Simulation summary

## diamond (C), (110) face, 13.8 Å slab, dangling bonds saturated with H
vdW-DF-cx results
ionization energy: 3.12 eV

## ordered Hf₀.₅Ti₀.₅SSe (No. 6), nanosheet, 1 ML
RPBE results
electron affinity: 5.30 eV

## ordered W₀.₂₅Mo₀.₇₅ (No. 12), (100) face, 4.4 Å thick
DFT (r2SCAN) results
mean distance to the nearest neighbour: 2.571 Å
distance between the film's outermost nuclei: 2.088 Å
shortest distance between two atoms: 2.571 Å

## Al₂NP (No. 156)
DFT-PBE results
lowest optical phonon at the zone centre (negative if imaginary): 147.5 cm⁻¹

## ordered Ge₀.₃Si₀.₇ (No. 1), neutral Si vacancy (VSi) (site 2 of 7), cell size N_atoms = 30
DFT-PBEsol results
mean outward shift of the defect site's first shell of neighbours: -0.556 Å
largest shift of a host atom: 2.158 Å

## Zn₂MgTe₃ (No. 44)
HSE06@PBE results
calculated band gap: 2.37 eV

## B4AlSb3As2 (Imm2)
PET-OMAD-S (machine-learned potential) results
volume: 17.8 Å³/atom

## wurtzite ZnTe
PET-OMAD-S (machine-learned potential) results
volume: 28.0 Å³/atom
experiment: volume 27.59 Å³/atom (diffraction)

## YB₂C₂ (No. 127), neutral B vacancy (VB), relative to the pure elements, supercell of 40 atoms
PET-OMat-S (machine-learned potential) results
defect formation energy: 2.78 eV

## MnFeNi2 (I-4m2)
DFT-PBEsol results
remark: not the ground state
energy of formation: 0.03 eV/atom

## ReRu (P3m1), Pt substituting for Ru (site 3 of 5), 20% Pt
DFT-PBEsol results
lattice constant a: 2.733 Å
lattice constant c: 21.80 Å
mean distance from the doped site to its 12 nearest neighbours: 2.745 Å
change in volume per atom: 1.132 %

## ThAgPO (P4/nmm), (100) surface, 4.0 Å film
DFT (r2SCAN) results
ionization energy: 4.06 eV

## PdPtTi₂Si₂ (No. 31), (100) face, 5.7 Å thick
RPBE results
remark: doubtful: it includes the strain energy of another functional's geometry
surface energy: 2.01 J/m2

## AlMoTi₂ (No. 225), (110) face, 6.7 Å thick
DFT-PBE results
work function: 4.48 eV

## Ta₂O₅ (No. 59), (010) face, 13.0 Å thick
DFT-PBEsol results
ionization energy: 5.64 eV

## ordered InTe₀.₅Se₀.₅ (No. 160), nanosheet, 1 ML
DFT (LDA) results
remark: doubtful
ionization energy: 5.81 eV

## ordered Al₀.₂₅In₀.₇₅P (No. 215)
PET-OMat-S (machine-learned potential) results
energy of mixing from AlP and InP in the F-43m structure: 6.904 meV/atom

## Pd3In (Pm-3m), (111) surface, 9.1 Å film
DFT (LDA) results
calculated band gap: 0.00 eV

## CoRh (No. 187)
DFT-PBEsol results
lattice constant a: 2.619 Å
lattice constant c: 4.131 Å
density: 10.95 g/cm³
mean distance to the nearest neighbour: 2.560 Å
shortest distance between two atoms: 2.560 Å

## AlAuC₂N₄ (No. 12), B substitutional on C (BC), B doping level: 16.7%
mBJ results
remark: doubtful
net spin moment of the cell: 0.037 μB
largest spin moment on one atom: 0.008 μB

## Cd₃SeS₂ (No. 36), (110) face, 6.3 Å thick
DFT (LDA) results
ionization energy: 6.15 eV

## Al₂GaYO₆ (No. 146)
DFT (r2SCAN) results
mean electron mass: 0.41 m_e

## Cu₂MgO₃ (No. 59), (100) face, 8.1 Å thick
DFT-PBE results
ionization energy: 4.57 eV

## B1 AlN, (001) face, 10.1 Å thick
DFT-PBEsol results
surface energy: 1.55 J/m2

## VSi₂, (0001)-oriented film, ~10 Å thick, outermost V replaced by Ta
WC results
remark: doubtful
density of states within about 0.2 eV of the Fermi level: 0.688 states/eV per atom

## wurtzite ZnS, (10-10) face, 16.7 Å thick
PBE0@PBE results
electron affinity: 3.20 eV
experiment: ZnS (phase not stated): electron affinity 3.82 eV (300 K)

## ordered Sn₀.₁₂₅Si₀.₈₇₅ (No. 215)
DFT-PBE results
lattice constant a: 5.611 Å

## V3S4 (P63/m)
PET-OMat-S (machine-learned potential) results
volume: 16.7 Å³/atom
experiment: volume 16.99 Å³/atom (295 K, diffraction)

## ZnMg₂Cl₆ (No. 12), nanosheet, 1 ML
PBE+D3 results
remark: doubtful: it includes the strain energy of another functional's geometry
energy of formation: -1.65 eV/atom

## K5AuAs2 (P63/mmc)
revPBE results
volume: 37.3 Å³/atom
experiment: volume 34.15 Å³/atom (diffraction)

## InGa2AsSb2 (P3m1), Te substituting for Sb (next to 1 Ga and 3 In), 1 in 8
BLYP results
density of states within about 0.4 eV of the Fermi level: 0.109 states/eV per atom

## CuTe₂I (No. 14)
hybrid DFT (HSE06) results
calculated smallest direct gap: 1.642 eV
experiment: optical gap 1.2 eV (single crystal, 298 K, spectral reflectance)